Compound  Symmetry  Case  measured  Method  Calculated band-gap energy [eV]
Mo<sub>6</sub>Nb<sub>2</sub>Ti(001)  P-1  15.1 Å film  -  HISS  0.00
Cr<sub>2</sub>TeO<sub>6</sub>  -  (001) film, about 9 Å thick, with S for the outermost O  -  HSE12s  0.00
Al<sub>3</sub>PtCo<sub>2</sub>Zr<sub>3</sub>(10-10)  P-62m  18.0 Å film  -  hybrid DFT (HSE06)  0.00
MgBaAsF  -  (100) film, about 11 Å thick (on the ordered crystal's own axes), with P for the outermost As  -  HISS  2.16
ScZrIn  P63/mmc  (10-10) surface, 13.0 Å film  -  rev-vdW-DF2  0.00
RbAgO2  Pmmm  -  -  vdW-DF-C09  0.52
LaBrI<sub>2</sub>  P2<sub>1</sub>/m  -  -  hybrid DFT (HSE06)  3.46
zircon-type LuVO4  I41/amd  -  optical gap 3.76 eV (at an unstated temperature, by optical absorption, on a single crystal)  DD-RSH-CAM  6.04
molybdenum(001)  Pm-3n  5.6 Å film  bulk Mo (phase not stated): band gap 0 eV (a metal, no gap)  DFT (r2SCAN)  0.00
MgFeIr2  Fm-3m  (110) surface, 8.5 Å film  -  rVV10  0.00
Mo<sub>3</sub>W<sub>2</sub>V<sub>3</sub>(100)  Immm  6.1 Å film  -  hybrid DFT (HSE06)  0.00
Nb4Co3IrPb4  P-43m  -  -  HISS  0.93
SrPdCuAsSb  P4/nmm  (100) surface, 4.5 Å film  -  PBEsol+DMFT  0.00
niobium monoxide  Pm-3m  -  band gap 0 eV (a metal, no gap)  DFT (r2SCAN)  0.00
InSrP(100)  P4/nmm  4.3 Å film  -  hybrid DFT (HSE06)  0.61
NiPd<sub>2</sub>  -  (001) film, about 12 Å thick ({110} on the underlying cubic axes), with Cu for the outermost Pd  -  hybrid DFT (HSE06)  0.00